Computed values

- AlGeTe (No. 166): vdW-DF3-opt2 volume 28.4 Å³ per atom
- MAB phase Mo2AlB2 (Cmmm): PBEsol volume 10.9 Å³ per atom
- Ca2LiICl4 (No. 2): r2SCAN+rVV10 volume 29.8 Å³ per atom
- Hg2Na (No. 191): r2SCAN volume 24.3 Å³ per atom [measured: volume 23.58 Å³/atom (diffraction)]